{"formula": "BaSr2O3", "sg": "P-3m1", "xc": "r²SCAN", "⟨ε_static⟩": 24.6, "mean polar optical phonon energy [meV]": 54, "⟨ħω_ph⟩ [meV]": 25}
{"formula": "Sr₂SnS₄", "sg": "Ama2, #40", "xc": "r²SCAN", "⟨ε_static⟩": 10.8, "mean polar optical phonon energy [meV]": 28, "⟨ħω_ph⟩ [meV]": 22}
{"formula": "BaAuSeF", "sg": "Cmme, #67", "xc": "r²SCAN", "⟨ε_static⟩": 11.0, "mean polar optical phonon energy [meV]": 24, "⟨ħω_ph⟩ [meV]": 16}
{"formula": "chalcopyrite ZnGeAs₂", "xc": "r²SCAN", "⟨ε_static⟩": 15.1, "mean polar optical phonon energy [meV]": 33, "⟨ħω_ph⟩ [meV]": 22}
{"formula": "wurtzite BP", "xc": "r²SCAN", "⟨ε_static⟩": 8.8, "mean polar optical phonon energy [meV]": 101, "⟨ħω_ph⟩ [meV]": 68, "experiment": "BP (cubic, F-43m): static permittivity = 11 (298 K)"}
{"formula": "AlAs", "xc": "r²SCAN", "⟨ε_static⟩": 10.2, "mean polar optical phonon energy [meV]": 50, "⟨ħω_ph⟩ [meV]": 30, "experiment": "static permittivity = 10.06 (300 K, derived from the measured refractive index)"}
{"formula": "CaMg2As2", "sg": "P-3m1", "xc": "r²SCAN", "⟨ε_static⟩": 13.9, "mean polar optical phonon energy [meV]": 33, "⟨ħω_ph⟩ [meV]": 23}
{"formula": "Ba2PdHfO6", "sg": "Fm-3m", "xc": "r²SCAN", "⟨ε_static⟩": 22.6, "mean polar optical phonon energy [meV]": 64, "⟨ħω_ph⟩ [meV]": 38}